Computed values

As measured, InAs (F-43m) has a volume of 27.79 Å³/atom (diffraction). According to r²SCAN+rVV10, orthorhombic InAs [Pbam] has an atomic volume of 28.8 Å3/atom.
According to r²SCAN, monoclinic ZrHfO4 [P2/c] has an atomic volume of 12.4 Å3/atom.